Computed values

Formula  Space group  System  Functional  Remark  Result  measured
tetragonal NaAlTe2  I4/mcm, tetragonal  -  r²SCAN+rVV10  -  density ρ 4.42 g/cm^3; energy above the convex hull of competing phases -5 meV atom⁻¹; atomization energy per atom 3.28 eV per atom  -
tetragonal Ba2ZnO2Se  P4/mmm, tetragonal  -  DFT-PBE  -  theoretical minimum direct band gap 0.61 eV  -
Na3TaTe4  P-43m  -  r²SCAN+rVV10  -  E_form -0.67 eV per atom  -
hexagonal LiYSi  P-62m, hexagonal  -  r²SCAN+rVV10  -  density ρ 3.43 g/cm^3; energy above the convex hull of competing phases -57 meV atom⁻¹; atomization energy per atom 4.27 eV per atom; total DOS at the Fermi energy 0.06 per eV per atom  -
monoclinic CaP2SO9  P21, monoclinic  -  a calculation of Ce³⁺'s light (PBEsol ΔSCF and a learned potential's force constants)  -  linewidth of each of the two Ce(III) emission sub-bands at 300 K 156 meV  -
tetragonal TlLaOF2  P4/nmm, tetragonal  -  DFT-HSE06  -  theoretical E_gap 3.52 eV  -
monoclinic Th2H(NH2)N2(010) slab  Cm, monoclinic  -  r²SCAN+rVV10  perhaps lowered by a distortion  specific surface energy 0.70 J m⁻²  -
orthorhombic La3Au4Ge4  Pmmn, orthorhombic  -  DFT-PBEsol  -  average volume per atom 22.1 Å^3/atom  -
trigonal SiB3CP3  P3m1, trigonal  -  DFT-r2SCAN  -  density ρ 3.00 g/cm^3; energy above the convex hull of competing phases 66 meV atom⁻¹; atomization energy per atom 5.50 eV per atom  -
Ra3In2O5I2  I4/mmm  (001) surface  r²SCAN+rVV10  -  ionization energy (IE) calculated with a semilocal XC functional 6.73 eV; χ (semilocal DFT) 5.22 eV  -
trigonal CaY2CF4  P-3m1, trigonal  -  DFT-r2SCAN  -  E_form -3.09 eV per atom  -
cubic ordered Na0.25Li0.75I  Pm-3m, cubic  -  DFT-HSE06  -  theoretical minimum direct band gap 5.04 eV; density ρ 3.96 g/cm^3; energy above the convex hull of competing phases 48 meV atom⁻¹  -
KAgBr2  P2/m  -  r²SCAN+rVV10  -  theoretical E_gap 2.88 eV  -
rhombohedral GdMg2Ni9  R-3m, rhombohedral  -  DFT-r2SCAN  -  largest atom-resolved magnetic moment 7.06 μB; magnetization 0.28 T; modulus of the electron spin polarization P(E_F) 51 %; magnetic energy difference ΔE = E_other − E_FM (lowest-energy other order) -54 meV per magnetic atom  -
NaCl-type cesium iodide  -  -  DFT-HSE06  -  theoretical E_gap 4.98 eV  CsI (CsCl type, Pm-3m): band gap 6.1 eV
KPtSb  P63/mmc  -  DFT-PBE  -  average volume per atom 31.4 Å^3/atom  -